Benchmark for PrCu2In (Fm-3m)

### Volume
| source | value | notes |
|---|---|---|
| r2SCAN | 19.46 Å³/atom | calculated |
| expt. | 19.40 Å³/atom | diffraction |